Computed values

The (21-31) surface of Y3Pd2 [R-3] was studied in r2SCAN, where its surface energy equals 1.08 J m⁻².
Rb2Si4O9 [P6_3/m] was studied in r2SCAN, where its EST (hole) equals 0.66 eV and its STH level depth equals 2.17 eV.
Li2VF6 [R-3] was studied in HSE06, where its theoretical electronic band gap equals 3.38 eV.
Within r²SCAN+U+rVV10, CuMgO2 [Cmme] is found to have a shear modulus of elasticity of 96 GPa and a tensile modulus of 242 GPa.
Nb7V8O28(PO4) [P1] was studied in r²SCAN+U, where its theoretical density equals 5.12 g/cm³ and its E_compound − E_competing phases equals 60 meV/atom.
Rb10LaIr9O30 [R-3m] was studied in r2SCAN, where its ΔHf equals -1.32 eV/atom.
Within r2SCAN, Co10Sb3 [P6_3/mmc] is found to have a bulk modulus K of 97 GPa.
CsTi6Mo3C6O6 [P-62m] was studied in r2SCAN, where its theoretical electronic band gap equals 0.00 eV.
Within HSE06, Zn2Al2S5 [P2_1] is found to have a theoretical electronic band gap of 4.28 eV.
Within r2SCAN, NaGaO2 [Pna21] is found to have a V/N of 13.1 Å^3/atom. In the lab, it shows a volume of 13.12 Å³/atom (diffraction).
Within r2SCAN, a (01-12)-oriented surface of YScS3 [R3c] is found to have a surface energy of 0.62 J m⁻².
Within r2SCAN, LaHf2NbC2N2 [R-3m] is found to have a bulk modulus K of 233 GPa.
Ba2Ru2Cu4P5 [I4mm] was studied in r2SCAN, where its theoretical density equals 6.19 g/cm³, its E_compound − E_competing phases equals 55 meV/atom, its cohesive energy Ec equals 4.44 eV/atom and its DOS at EF equals 0.49 per eV per atom.
Within r2SCAN, Be3WN4 [I-42m] is found to have a theoretical electronic band gap of 3.55 eV.
W4ReSi10 [I4/mmm] was studied in r2SCAN, where its theoretical density equals 9.98 g/cm³, its E_compound − E_competing phases equals 38 meV/atom, its cohesive energy Ec equals 6.03 eV/atom and its DOS at EF equals 0.19 per eV per atom.
Within r²SCAN+rVV10, LiUO3Cl [Imma] is found to have a net magnetic moment μ of 0.00 μB per atom.
CaNb2O4 [Pnma] was studied in HSE06, where its theoretical electronic band gap equals 0.29 eV.
Within r²SCAN+rVV10, the (201) surface of Sr2HfTe4 [Pbam] is found to have an ionisation energy of 4.60 eV.
Within HSE06, pyrochlore La2Hf2O7 [Fd-3m] is found to have a theoretical direct gap Eg^dir of 5.95 eV, a theoretical density of 7.95 g/cm³ and an E_compound − E_competing phases of -66 meV/atom. Experimentally, it has a density of 7.84 g/cm³ (pyrochlore).
Within HSE06, La2Te3O12 [P2_1/c] is found to have a V/N of 14.1 Å^3/atom.
Within r2SCAN, Re9Al8Si10 [Pmm2] is found to have a theoretical density of 9.95 g/cm³, an E_compound − E_competing phases of 21 meV/atom, a cohesive energy Ec of 5.79 eV/atom and a DOS at EF of 0.15 per eV per atom.
Na2Ti5O11 [C2/m] was studied in PBEsol, where its ΔHf equals -2.92 eV/atom.
Within r2SCAN, Ti10Ge3Si3 [P-62m] is found to have a V/N of 15.7 Å^3/atom.
Mg13TeS12 [C2/m] was studied in r2SCAN, where its theoretical density equals 2.89 g/cm³ and its cohesive energy Ec equals 3.90 eV/atom.